DFT results

crystal; space group; system; measured; theory; remark; result
CrNa2Se4Ti; P2/m; -; -; r²SCAN+rVV10; -; mean atomic volume 20.8 Å^3/atom
CuLaNiSi2; I-4m2; -; -; TM; -; mean density of states in a window of roughly ±0.2 eV centred on EF 0.430 states/eV per atom
Ir2O6Sr; P-31m; applied [11-20]–[1-100] shear of +1.8%; -; PBEsol; -; min. optical phonon freq. at Γ (imag. as negative) 111.2 cm⁻¹
Ti2TaMo2; R-3m; -; -; r²SCAN+SOC; -; enthalpy of formation -0.14 eV atom⁻¹
Al4MgSr; P6/mmm; uniaxially strained by +1% along [11-20]; -; vdW-DF-cx; doubtful: the k-mesh, or the interpolation on it, may be too coarse; mean atomic volume 22.4 Å^3/atom
CdTaTi; P4/nmm; -; -; MACE-MPA-0 (machine-learned potential); -; enthalpy of formation -0.01 eV atom⁻¹
AsBiMg2Sb2Sr4; Pm; at the lattice parameters of Ba4Mg2BiAsSb2; -; HSE06; -; calculated energy band gap 1.28 eV
CsHSn; Ama2; applied [010]–[100] shear of +2.25%; -; LDA; -; calculated energy band gap 0.57 eV
TaTiW2; F-43m; -; -; rVV10; -; "mean density of states in a window of roughly ±0.2 eV centred on EF 1.171 states/eV per atom; mean magnitude of the group velocity on the Fermi surface 5.076 10⁵ m/s"
GeLi2Te4Zn; I-4; -; -; SCAN+rVV10; -; calculated energy band gap 1.19 eV
Co4GaY; F-43m; uniaxially strained by -1% along [001]; unstrained Co4GaY (alloy, P6/mmm): ordered moment = 1 μB (for Co, 293 K, neutron powder diffraction); AM05; -; "mean density of states in a window of roughly ±0.2 eV centred on EF 1.474 states/eV per atom; degree of spin polarisation around EF -62.41 %; highest spin moment of any atom 1.232 μB"
O4PbSr3; Amm2; -; -; PBEsol; -; calculated minimum vertical band gap 1.762 eV
CuZr4; I4/mmm; -; -; PBEsol; -; "mean density of states in a window of roughly ±0.2 eV centred on EF 0.787 states/eV per atom; Hill-averaged shear modulus GH 41.99 GPa; modulus of elasticity (Hill average) 111.5 GPa; elastic tensor component C11 170.2 GPa; elastic tensor component C12 60.06 GPa; elastic tensor component C13 92.42 GPa"
In2Rh2Sn; P-3m1; (0001) biaxial strain, ε = -3%; -; BLYP; -; "mean density of states in a window of roughly ±0.2 eV centred on EF 0.581 states/eV per atom; average in-plane stress (tensile positive) -2.358 GPa"
BaNi2Si2Y; P4mm; -; -; vdW-DF3-opt2; -; calculated energy band gap 0.00 eV
GaRhS; Pmn2_1; uniaxially strained by +2% along [010]; -; PET-MAD-S 1.6 (machine-learned potential); -; mean atomic volume 16.3 Å^3/atom
MgOSc3; Pmmm; -; -; rVV10; -; mean density of states in a window of roughly ±0.2 eV centred on EF 0.758 states/eV per atom
HfZrSnS6; Cm; -; -; GW (G0W0@r²SCAN); -; calculated energy band gap 1.66 eV
CaFr2H4; I4/mmm; -; -; PBEsol; -; "min. optical phonon freq. at Γ (imag. as negative) 39.79 cm⁻¹; direction-averaged optical dielectric constant 3.787; static refractive index n(0) averaged over directions 1.946; extraordinary minus ordinary refractive index -0.026"
Pd3ScZn2; P4/mmm; at the lattice parameters of Mg2ScPd3; -; BEEF-vdW; -; mean density of states in a window of roughly ±0.2 eV centred on EF 0.465 states/eV per atom
ordered Mg0.25Cd0.5Hg0.25Te; Pm; at 2 GPa; -; HSE06; -; "lattice parameter a 7.859 Å; length of lattice vector b 4.568 Å; unit-cell edge length c 7.875 Å; ρ_calc 5.972 g cm⁻³; average nearest-neighbor distance 2.776 Å; shortest Hg–neighbor distance in the first coordination shell 2.800 Å"
GaAl4P5; Imm2; -; -; PBEsol; -; static dielectric constant 10.9
MoO3-II; P21/m; +1.5% uniaxial strain along [001]; -; r²SCAN+rVV10; -; min. optical phonon freq. at Γ (imag. as negative) 96.45 cm⁻¹
Hg2ZnSeTe2; Imm2; -; -; PBEsol; -; min. optical phonon freq. at Γ (imag. as negative) 18.69 cm⁻¹
ordered Cd0.5Hg0.5Te; R3m; -; -; r²SCAN+rVV10; -; enthalpy of formation -0.33 eV atom⁻¹
hexagonal B2Hf; -; -; resistivity = 10 μΩ cm, resistivity = 10.6 μΩ cm (298 K, probably sintered sample); PBEsol; -; "ρph(300 K) in the ab plane 4.431 uOhm cm; c-axis electron-phonon resistivity at 300 K 5.505 uOhm cm; dimensionless electron–phonon coupling λel-ph 0.122; average distance an electron travels between collisions at 300 K 48.56 nm"
AgInMgSn; Cm; -; -; MACE-MPA-0 (machine-learned potential); -; enthalpy of formation -0.06 eV atom⁻¹
SrNiRuGe2; I-4m2; +1.5% biaxial strain in the (001) plane; -; PBEsol; -; min. optical phonon freq. at Γ (imag. as negative) 129.9 cm⁻¹
Al2InLi3Te6; I-4; -; -; MVS; -; calculated energy band gap 2.83 eV
ordered LiNbSe1.5S0.5; P3m1; -; -; LDA; -; min. optical phonon freq. at Γ (imag. as negative) 51.82 cm⁻¹
C3Sc2Y4; C2/m; -; -; optPBE-vdW; -; mean atomic volume 21.3 Å^3/atom
AlBN2; Pmc2_1; biaxially strained by +1% in the (001) plane, cell otherwise fixed; -; CHGNet 0.3.0 (machine-learned potential); -; "strain-induced change in total energy 2.492 meV per atom; average in-plane stress (tensile positive) 4.773 GPa"